r2SCAN+rVV10 gives a neutral Al vacancy (site 2 of 2) in BiFeAl2O6 in R3 (40-atom cell) (remark: not the ground state) a net μ_spin per cell of 19 Bohr magnetons and a maximum local spin moment of 4.013 Bohr magnetons.
PET-OMAD-S (machine-learned potential) predicts that a neutral copper vacancy (V_{Cu}) (6-fold site) in Cu5Sn in F-43m, No. 216 (Cu-rich environment, 24 atoms per supercell) has an energy of formation of 0.59 eV.
HSE06 predicts that a β-SrCN2(10-10) slab in R-3m, No. 166 (6.8 Å slab) has an E_surf of 0.87 J/m^2.
MS-B86bl predicts that a Ta2NbVN4(11-20) slab in P-6m2, No. 187 (7.2 Å slab) (remark: doubtful) has a magnetization M of 0.06 Bohr magnetons per atom.
HSE06 predicts that the (100) surface of Zr6AuAg in I4/mmm (9.0 Å film) has a calculated E_gap of 0.00 eV.
MS1 predicts that a Rb2LiCrBr6(10-10) slab in P-3m1, No. 164 (12.6 Å slab) has a magnetization M of 0.30 Bohr magnetons per atom.
MACE-MPA-0 (machine-learned potential) predicts that an In4GaP4As(010) slab in Imm2, No. 44 (4.1 Å slab) has an E_surf of 0.47 J/m^2.
r2SCAN predicts that the (010) surface of TiAl2 in Pmmn (9.4 Å film) has a workfunction of 3.99 eV.
TM predicts that an IrNiSi(001) slab in P4/nmm, No. 129 (11.9 Å slab) (remark: doubtful: the cell isn't fully relaxed) has an E_surf of 2.68 J/m^2.
LDA gives FeZn13 in C2/m, No. 12 a density of states N(E) averaged over approximately E_F ± 0.4 eV of 0.286 states/eV per atom.
r2SCAN gives RuRh3 in I4/mmm a density of states N(E) averaged over approximately E_F ± 0.2 eV of 1.191 states/eV per atom and a Fermi velocity averaged over the Fermi surface of 5.026 10⁵ m/s.
r2SCAN predicts that YAuSi in P6_3mc, No. 186 has an average volume per atom of 20.7 Å3/atom. Experiment gives it a volume of 20.03 Å³/atom (diffraction).
PBEsol gives CdSnS2 in P6_3mc, No. 186 an average volume per atom of 25.4 Å3/atom.
v2-sregTM predicts that a neutral As vacancy (site 2 of 3) in Sr2AgCu3As4 in P-4m2 (30-atom cell) has a density of states N(E) averaged over approximately E_F ± 0.4 eV of 0.339 states/eV per atom.
PBEsol predicts that a VNi(110) slab in P4/nmm, No. 129 (10.4 Å slab) has a density of states N(E) averaged over approximately E_F ± 0.2 eV of 1.074 states/eV per atom.
r2SCAN+D3(BJ)+SOC predicts that a neutral indium antisite on the lanthanum site (In_{La}) in LaInAl in Pnma, No. 62 (pure-element reservoirs, 24-atom supercell) (remark: doubtful: it includes the strain energy of another functional's geometry) has an energy of formation of 2.22 eV.